crystal  symmetry  system  functional  remark  theoretical energy gap [eV]  measured
double perovskite Ba2CdWO6  Fm-3m  -  HSE  -  4.6  -
rhombohedral HfTi$_2$Al$_2$N$_5$  R$\bar{3}$m  -  r²SCAN  -  0.0  -
tetragonal Pt$_5$Sn$_2$  P4/mmm  +2% [110] uniaxial strain, lateral dimensions fixed  SG4  -  0.0  -
trigonal Ho$_2$CN$_2$O$_2$  P$\bar{3}$m1  under 10 GPa  HSE  doubtful: the cells may be in different spin or electronic states, so their differences needn't come from the stated change  5.0  -
Cu4Sn  R-3m  -  HSE  -  0.0  -
tetragonal CuPS$_3$  P4$_2$/mnm  under 1 GPa  N12-SX  -  2.4  CuPS3 (P42/mnm) at ambient pressure: band gap 2.2 eV (298 K, UV-vis diffuse reflectance)
hexagonal LaNi$_5$  P6/mmm  keeping the PuNi$_5$ lattice  r²SCAN+SOC  -  0.0  unstrained LaNi5 (Haucke compound, P6/mmm): band gap 0 eV (a metal, no gap)
triclinic MgCdCoAs$_2$O$_8$  P1  +1.6% biaxial strain parallel to (001), zero out-of-plane strain  PBEsol+DMFT  -  2.7  -
Cu9In4  P-43m  at 5 GPa  DFT-LDA  -  0.0  -
BeTe  F-43m  +1.6% biaxial strain in the (111) plane  B3PW91  -  3.0  unstrained BeTe (F-43m): band gap 2.8 eV (indirect)
triclinic BiTl$_2$FeO$_6$  P1  parallel spins  HSE  -  1.5  -
Y3CuAg2Sn3  P-62m  on the lattice of Y3CuAg2Al3  GGA-PBEsol  -  0.0  -
triclinic C$_6$H$_{12}$Se$_2$  P$\bar{1}$  under 0.5 GPa  M08-HX  -  5.1  -
tetragonal AgYF$_4$  P4/mmm  -  r²SCAN  -  3.1  -
trigonal PbCdSe$_2$  P3m1  -  CAM-B3LYP  -  3.7  -
Hf2CoMg  F-43m  -  PBEsol+SOC  -  0.0  -
hexagonal Fe$_2$Cu$_3$Ge  P6$_3$/mmc  -  OFR2  -  0.0  -
monoclinic Ta$_2$WSnS$_8$  Cm  -  vdW-DF3-opt1  -  0.0  -
Sr2ZrTiO6  P4/mmm  -  DD-r²SCANH  -  3.8  -
monoclinic YZnIn  C2/m  -  HSE  -  0.0  -
tetragonal MoWS$_6$  P4mm  -  GGA-PBEsol  -  0.0  -
monoclinic Pt$_2$NiAgTi$_8$  P2/m  -  HSE  -  0.0  -
trigonal Ta$_3$V$_7$FeAl  P3m1  keeping the Ta$_3$Mn$_7$FeAl lattice  GGA-PBEsol  -  0.0  -
LaNiRhSn2  P4/nmm  -  HSE  -  0.0  -